Calculated properties

According to DFT-r2SCAN, Ti3MoCN3 (#38) (-1% biaxial strain in the (001) plane) has an electronic density of states near the Fermi level (within about 0.2 eV) of 0.310 states/eV per atom. According to DFT-PBEsol, ZnScGaO4 (#160) (remark: doubtful) has a direction-averaged hole mass mh (harmonic mean) of 1.272 m₀. At the DFT-PBEsol level, LiAgF2 (Cm) shows a formation energy from the elements of -1.89 eV/atom. According to HSE06@PBE, ordered Mg0.5Zn0.5O (#156) has a calculated smallest direct gap of 3.292 eV. When Mg0.5Zn0.5O (alloy, P63mc) is measured, the band gap is 4.5 eV (film).